## Sr7Cu8ZnO16 [Fmm2]
r2SCAN+U results
largest atomic magnetic moment: 0.55 μB
saturation magnetisation μ_0M_s: 0.00 T

## Br₁₆Cl₈Mo₇Te [Cm, No. 8]
r2SCAN+U+rVV10 results
remark: the magnetic order is undecided
largest atomic magnetic moment: 2.13 μB
saturation magnetisation μ_0M_s: 0.03 T
lowest energy among non-FM spin configurations, referenced to FM: -102 meV per magnetic atom

## FeMn₃S₆ [R-3, No. 148]
r2SCAN+rVV10 results
largest atomic magnetic moment: 3.79 μB
saturation magnetisation μ_0M_s: 0.47 T
abs((N_↑ − N_↓)/(N_↑ + N_↓)) at E_F: 100 %
lowest energy among non-FM spin configurations, referenced to FM: -150 meV per magnetic atom

## B₁₁CuO₅₄S₁₂ [P1, No. 1]
r2SCAN+rVV10 results
remark: the magnetic order is undecided
largest atomic magnetic moment: 0.91 μB
saturation magnetisation μ_0M_s: 0.03 T
lowest energy among non-FM spin configurations, referenced to FM: 0.0 meV per magnetic atom

## ZnV3O8 [Iba2]
DFT-r2SCAN results
remark: the magnetic order is undecided
largest atomic magnetic moment: 0.66 μB
saturation magnetisation μ_0M_s: 0.08 T
lowest energy among non-FM spin configurations, referenced to FM: 0.0 meV per magnetic atom

## Cl₆MoNa₃ [P-31c, No. 163]
r2SCAN+rVV10 results
largest atomic magnetic moment: 2.06 μB
saturation magnetisation μ_0M_s: 0.00 T
lowest energy among non-FM spin configurations, referenced to FM: -1 meV per magnetic atom

## TiTa8 [I4/mmm]
r2SCAN+rVV10 results
remark: the magnetic order is undecided
largest atomic magnetic moment: 0.48 μB
saturation magnetisation μ_0M_s: 0.00 T
abs((N_↑ − N_↓)/(N_↑ + N_↓)) at E_F: 0.00 %
lowest energy among non-FM spin configurations, referenced to FM: -5 meV per magnetic atom

## BGa₇Gd₂₄O₄₈ [Cm, No. 8]
DFT-r2SCAN results
remark: the magnetic order is undecided
largest atomic magnetic moment: 6.86 μB
saturation magnetisation μ_0M_s: 0.30 T
lowest energy among non-FM spin configurations, referenced to FM: -3 meV per magnetic atom

## MnNi15Al4 [P4/mmm]
DFT-r2SCAN results
largest atomic magnetic moment: 3.55 μB
saturation magnetisation μ_0M_s: 0.48 T
abs((N_↑ − N_↓)/(N_↑ + N_↓)) at E_F: 44 %
lowest energy among non-FM spin configurations, referenced to FM: 12 meV per magnetic atom

## CuPr₃Si₃ [Imm2, No. 44]
r2SCAN+rVV10 results
remark: 4f moments left out; the magnetic order is undecided
largest atomic magnetic moment: 0.20 μB
saturation magnetisation μ_0M_s: 0.00 T
abs((N_↑ − N_↓)/(N_↑ + N_↓)) at E_F: 0.00 %
lowest energy among non-FM spin configurations, referenced to FM: -1 meV per magnetic atom

## double perovskite CoMnO₆Y₂
DFT-r2SCAN results
largest atomic magnetic moment: 2.59 μB
saturation magnetisation μ_0M_s: 0.00 T
lowest energy among non-FM spin configurations, referenced to FM: -1 meV per magnetic atom

## FeIr₅ [Cmmm, No. 65]
revTPSS results
largest atomic magnetic moment: 2.59 μB
saturation magnetisation μ_0M_s: 0.00 T
abs((N_↑ − N_↓)/(N_↑ + N_↓)) at E_F: 0.00 %
lowest energy among non-FM spin configurations, referenced to FM: -133 meV per magnetic atom

## Cr₈F₄₈SnTi₇ [I4/mmm, No. 139]
r2SCAN+U results
remark: the magnetic order is undecided
largest atomic magnetic moment: 3.13 μB
saturation magnetisation μ_0M_s: 0.19 T
lowest energy among non-FM spin configurations, referenced to FM: 0.0 meV per magnetic atom

## Ce₂Sn₅ [Cmmm, No. 65]
r2SCAN+rVV10 results
remark: the magnetic order is undecided
largest atomic magnetic moment: 0.97 μB
saturation magnetisation μ_0M_s: 0.00 T
abs((N_↑ − N_↓)/(N_↑ + N_↓)) at E_F: 0.00 %
lowest energy among non-FM spin configurations, referenced to FM: -2 meV per magnetic atom

## Rh4Pt5 [I4/mmm]
DFT-r2SCAN results
largest atomic magnetic moment: 0.83 μB
saturation magnetisation μ_0M_s: 0.43 T
abs((N_↑ − N_↓)/(N_↑ + N_↓)) at E_F: 28 %
lowest energy among non-FM spin configurations, referenced to FM: 9 meV per magnetic atom

## Sm2MnTiO6 [P21/c]
r2SCAN+U+rVV10 results
remark: 4f moments left out
largest atomic magnetic moment: 4.15 μB
saturation magnetisation μ_0M_s: 0.00 T
lowest energy among non-FM spin configurations, referenced to FM: -3 meV per magnetic atom

## GaMoO₃ [P2₁/m, No. 11]
r2SCAN+U+rVV10 results
largest atomic magnetic moment: 1.72 μB
saturation magnetisation μ_0M_s: 0.00 T
lowest energy among non-FM spin configurations, referenced to FM: -75 meV per magnetic atom

## FeRh₃₆Sn₂₃ [R3, No. 146]
DFT-r2SCAN results
remark: the magnetic order is undecided
largest atomic magnetic moment: 3.48 μB
saturation magnetisation μ_0M_s: 0.05 T
abs((N_↑ − N_↓)/(N_↑ + N_↓)) at E_F: 2 %
lowest energy among non-FM spin configurations, referenced to FM: 0.0 meV per magnetic atom

## Gd₃In₂Ni₆ [Im-3m, No. 229]
DFT-r2SCAN results
remark: the magnetic order is undecided
largest atomic magnetic moment: 7.08 μB
saturation magnetisation μ_0M_s: 1.35 T
abs((N_↑ − N_↓)/(N_↑ + N_↓)) at E_F: 5 %
lowest energy among non-FM spin configurations, referenced to FM: 1 meV per magnetic atom

## AlCu₂Ni₃ [P4mm, No. 99]
DFT-r2SCAN results
remark: the magnetic order is undecided
largest atomic magnetic moment: 0.47 μB
saturation magnetisation μ_0M_s: 0.00 T
abs((N_↑ − N_↓)/(N_↑ + N_↓)) at E_F: 0.00 %
lowest energy among non-FM spin configurations, referenced to FM: -1 meV per magnetic atom

## Ag₂₄HP₃₆ [C2/m, No. 12]
DFT-r2SCAN results
remark: the magnetic order is undecided
largest atomic magnetic moment: 0.07 μB
saturation magnetisation μ_0M_s: 0.01 T

## CoLi₂O₂ [P-3m1, No. 164]
DFT-r2SCAN results
largest atomic magnetic moment: 2.58 μB
saturation magnetisation μ_0M_s: 0.00 T
lowest energy among non-FM spin configurations, referenced to FM: -1 meV per magnetic atom

## Y4BS3 [R-3m]
r2SCAN+rVV10 results
remark: the magnetic order is undecided
largest atomic magnetic moment: 0.36 μB
saturation magnetisation μ_0M_s: 0.04 T
abs((N_↑ − N_↓)/(N_↑ + N_↓)) at E_F: 34 %
lowest energy among non-FM spin configurations, referenced to FM: 0.0 meV per magnetic atom

## Fe₅Ir₃ [Cmmm, No. 65]
OFR2 results
largest atomic magnetic moment: 2.84 μB
saturation magnetisation μ_0M_s: 0.00 T
abs((N_↑ − N_↓)/(N_↑ + N_↓)) at E_F: 0.00 %
lowest energy among non-FM spin configurations, referenced to FM: -21 meV per magnetic atom

## Er₃In₄Li [P4/mmm, No. 123]
r2SCAN+rVV10 results
remark: 4f moments left out; the magnetic order is undecided
largest atomic magnetic moment: 0.19 μB
saturation magnetisation μ_0M_s: 0.02 T
abs((N_↑ − N_↓)/(N_↑ + N_↓)) at E_F: 17 %
lowest energy among non-FM spin configurations, referenced to FM: -4 meV per magnetic atom

## ScSnTi [P4/nmm, No. 129]
DFT-r2SCAN results
remark: the magnetic order is undecided
largest atomic magnetic moment: 0.81 μB
saturation magnetisation μ_0M_s: 0.00 T
abs((N_↑ − N_↓)/(N_↑ + N_↓)) at E_F: 0.00 %
lowest energy among non-FM spin configurations, referenced to FM: -5 meV per magnetic atom

## TiCrC2 [R-3m]
DFT-r2SCAN results
remark: the magnetic order is undecided
largest atomic magnetic moment: 1.77 μB
saturation magnetisation μ_0M_s: 0.55 T
abs((N_↑ − N_↓)/(N_↑ + N_↓)) at E_F: 70 %
lowest energy among non-FM spin configurations, referenced to FM: 1 meV per magnetic atom

## GeMnPu [Pmn2₁, No. 31]
DFT-r2SCAN results
largest atomic magnetic moment: 5.04 μB
saturation magnetisation μ_0M_s: 0.00 T
abs((N_↑ − N_↓)/(N_↑ + N_↓)) at E_F: 0.00 %
lowest energy among non-FM spin configurations, referenced to FM: -242 meV per magnetic atom

## Eu3InO [Pm-3m]
r2SCAN+rVV10 results
remark: the magnetic order is undecided
largest atomic magnetic moment: 6.66 μB
saturation magnetisation μ_0M_s: 2.00 T
abs((N_↑ − N_↓)/(N_↑ + N_↓)) at E_F: 37 %
lowest energy among non-FM spin configurations, referenced to FM: 1 meV per magnetic atom

## NiPt4 [I4/m]
DFT-r2SCAN results
largest atomic magnetic moment: 1.05 μB
saturation magnetisation μ_0M_s: 0.40 T
abs((N_↑ − N_↓)/(N_↑ + N_↓)) at E_F: 44 %
lowest energy among non-FM spin configurations, referenced to FM: 29 meV per magnetic atom

## Mn5SiB2 [I4/mcm]
DFT-r2SCAN results
largest atomic magnetic moment: 2.39 μB
saturation magnetisation μ_0M_s: 1.39 T
abs((N_↑ − N_↓)/(N_↑ + N_↓)) at E_F: 45 %
lowest energy among non-FM spin configurations, referenced to FM: 56 meV per magnetic atom
observed: saturation moment per atom 0.7662 μB (polycrystal, 5 K, SQUID magnetometry)

## InNY₂ [Cmcm, No. 63]
DFT-r2SCAN results
remark: the magnetic order is undecided
largest atomic magnetic moment: 0.09 μB
saturation magnetisation μ_0M_s: 0.09 T
abs((N_↑ − N_↓)/(N_↑ + N_↓)) at E_F: 4 %